First-principles data

compound; space group; case; theory; result; observed
lanthanum pentanickel; No. 191; cell parameters taken from LaZn5; PBEsol; "mean nearest-neighbor separation 2.688 Å; mean first-shell distance at the Ni site 2.632 Å"; -
C40 VSi2; P6422; -; PBEsol; electronic density of states near the Fermi level (within about 0.2 eV) 0.586 states/eV per atom; -
Pb4AuPd3Li4; No. 21; -; PBEsol; electronic density of states near the Fermi level (within about 0.4 eV) 0.323 states/eV per atom; -
β-SbO2; C2/c; +0.8% uniaxial strain along [001]; PET-OMat-S (machine-learned potential); "strain energy Es 0.224 meV per atom; σ_uniaxial (tensile > 0) 0.676 GPa"; -
carbon; -; two-dimensional crystal, biaxial in-plane strain ε = +1.5%; LCBOP (force field); "strain energy Es 14.02 meV per atom; mean in-plane stress (σxx + σyy)/2 (negative in compression) 5.464 N/m"; -
CuCrS2; R3m; +2% biaxial strain in the (0001) plane; r²SCAN; V/N 16.8 Å^3/atom; unstrained CuCrS2 (R3m): volume = 16.35 Å³/atom (diffraction)
NiPtFeCr; No. 25; (100) plane strained biaxially by +1.5%; MACE-MPA-0 (machine-learned potential); V/N 13.1 Å^3/atom; -
GaInCu2O4; No. 164; -; r²SCAN; "G_Hill 47.53 GPa; Young's modulus (Voigt–Reuss–Hill average) 129.2 GPa; elastic tensor component C11 203.7 GPa; elastic tensor component C12 92.15 GPa; elastic tensor component C13 109.3 GPa"; -
AgCuPdSn; Pmm2; -; r²SCAN; electronic density of states near the Fermi level (within about 0.2 eV) 0.311 states/eV per atom; -
Mg6Cd2CN; P4/mmm; -; PBE; V/N 17.3 Å^3/atom; -
SnTiPb2O6; No. 25; under biaxial strain of +2.4% in the (001) plane, other dimensions fixed; PBEsol; "mean nearest-neighbor separation 2.062 Å; distance from oxygen to the closest atom in its first coordination shell 1.752 Å; largest O–ligand distance in the first coordination shell 2.134 Å"; -
HfTeF2; No. 123; (001) plane strained biaxially by -1%; PET-MAD-S 1.6 (machine-learned potential); "strain energy Es 3.573 meV per atom; mean in-plane stress σ∥ (positive = tensile) -2.448 GPa"; -
TiPbO2Te; No. 99; -; PBEsol; "elastic tensor component C13 67.69 GPa; elastic tensor component C33 107.1 GPa; elastic tensor component C44 21.03 GPa; Poisson's ratio (Hill) 0.334; longitudinal acoustic velocity (polycrystalline average) 4.461 km/s; isotropic aggregate VS 2.226 km/s"; -
MgY2O4; I4/mmm; at 4 GPa; PET-OMat-S (machine-learned potential); V/N 11.9 Å^3/atom; -
CuCoV2Sc2; No. 123; -; BLYP; "electronic density of states near the Fermi level (within about 0.2 eV) 0.795 states/eV per atom; spin polarization ratio near the Fermi energy 1.88 %; largest single-site spin moment (m_max) 0.591 Bohr magnetons"; -
Ge3Hf3N8; No. 146; -; PBEsol; hole effective mass (harmonic mean over directions) 1.287 m_e; -